DFT results

| Compound | Symmetry | System | Theory | Calculated minimum direct band gap [eV] | measured |
|---|---|---|---|---|---|
| double perovskite barium magnesium tungstate | Fm-3m, No. 225 | - | HSE | 4.193 | - |
| Na₃P (trisodium phosphide) | Fm-3m, No. 225 | - | revPBE | 0.798 | - |
| GaIn₃S₆ | R3, No. 146 | - | GW (G0W0@PBE) | 1.169 | - |
| c-boron nitride | - | at 1.5 GPa | GW (G0W0@PBE) | 11.07 | BN (hexagonal (h-BN), P63/mmc): smallest direct gap = 6.4 eV (film, 300 K, photocurrent spectroscopy) |
| rutile TiO2 | P42/mnm | +1% uniaxial strain along [100] | HSE | 3.397 | unstrained TiO2 (rutile, P42/mnm): smallest direct gap = 3.2 eV |
| CdS₂Zn | P3m1, No. 156 | +1% uniaxial strain along [0001] | GGA-PBE | 1.306 | - |
| BaBiS2F | P4/nmm | - | HSE06@PBE | 1.365 | - |
| AlGa₂InSe₆ | Cm, No. 8 | - | PBEsol+D3(BJ) | 0.700 | - |